Calculated properties

crystal & symmetry & case & functional & remark & result & experiment \\
\hline
GePt$_{2}$Si & Pmn2$_{1}$ & - & PW91 & doubtful: it includes the strain energy of another functional's geometry & formation energy -0.54 eV/atom & - \\
O$_{2}$Si & Pna2$_{1}$ & (1 0 0) face, d$_{slab}$ = 12.7 Å & LDA & - & ionization energy 7.24 eV & O2Si (amorphous): ionisation energy = 9.4 eV \\
B2 AlNi & Pm$\bar{3}$m & - & PBEsol & doubtful: it includes the strain energy of another functional's geometry & formation energy -0.68 eV/atom & formation enthalpy = -121 kJ/mol, or -0.629 eV/atom \\
Al2CS & R3m & (11-20) surface, 10.4 Å film & HSE06 & - & electron affinity (EA) 3.54 eV & - \\
TiZr3SSe7 & P3m1 & neutral Zr vacancy (site 2 of 3), 36-atom cell & PBE+D3(BJ) & - & average outward breathing displacement of the defect's nearest neighbours -0.095 Å; largest host-atom relaxation distance 0.134 Å & - \\
GeHf$_{4}$N$_{8}$Sn & Pm & - & r2SCAN & doubtful: it includes the strain energy of another functional's geometry & enthalpy of mixing ΔH$_{mix}$ from the Pm end members GeSn$_{5}$N$_{8}$ and GeHf$_{5}$N$_{8}$ 4.082 meV atom⁻¹ & - \\
PtSn$_{4}$ & Ccce & (0 0 1) face, d$_{slab}$ = 9.6 Å & PBEsol & - & avg. NN distance r$_{NN}$ 2.674 Å; height difference between the highest and lowest nuclei in the film 8.324 Å; smallest interatomic separation 2.628 Å & - \\
geikielite (MgO$_{3}$Ti) & R$\bar{3}$ & - & MACE-MPA-0 (machine-learned potential) & - & average volume per atom 10.6 Å3/atom & volume = 10.25 Å³/atom (diffraction) \\
Ni$_{2}$RuSi$_{6}$ & P$\bar{3}$m1 & (10$\bar{1}$0) face, d$_{slab}$ = 10.0 Å & PET-OMat-S (machine-learned potential) & - & E$_{surf}$ 1.31 J m⁻² & - \\
Al$_{5}$LiO$_{8}$ & Pmna & neutral vacancy on the oxygen sublattice (VO) (site 2 of 3), cell size N$_{atoms}$ = 28 & PBEsol & - & average outward breathing displacement of the defect's nearest neighbours -0.033 Å; largest host-atom relaxation distance 0.159 Å & - \\
Ge$_{3}$Si & P3m1 & (11$\bar{2}$0) face, H-passivated thin film, t = 10.0 Å & revPBE & - & calculated minimum direct energy gap 1.395 eV & - \\
AlAsGa$_{2}$P$_{2}$ & Imm2 & (0 1 0) face, d$_{slab}$ = 7.8 Å & r2SCAN & doubtful: it includes the strain energy of another functional's geometry & E$_{surf}$ 0.88 J m⁻² & - \\